When Zr4GaSnN2 (P-6m2) is calculated with MACE-MPA-0 (machine-learned potential), the atomic volume is 16.8 Å3/atom. We ran HSE06 hybrid DFT on Pd3Cu (I4/mmm) and found that its atomic volume is 14.3 Å3/atom. We ran r2SCAN+D3(BJ)-ATM on ZrOHI (R-3m) (at a pressure of 2 GPa) and found that its atomic volume is 15.4 Å3/atom. We ran DFT (PBEsol) on PdCo3 (Immm) and found that its atomic volume is 11.6 Å3/atom. Measurements on unstrained PbSr3O (Pm-3m) find a volume of 27.32 Å³/atom (diffraction). When antiperovskite PbSr3O ((110)-plane biaxial strain: +1%) is calculated with AM05, the atomic volume is 27.5 Å3/atom. When L12 Cu3Al (at a pressure of 3 GPa) is calculated with r2SCAN meta-GGA, the atomic volume is 11.9 Å3/atom. We ran DFT (PBEsol) on Rh2TiHfBa2P4 (C222) and found that its atomic volume is 20.6 Å3/atom. We ran DFT (PBEsol) on Al4InSb5 (I-4) and found that its atomic volume is 30.1 Å3/atom.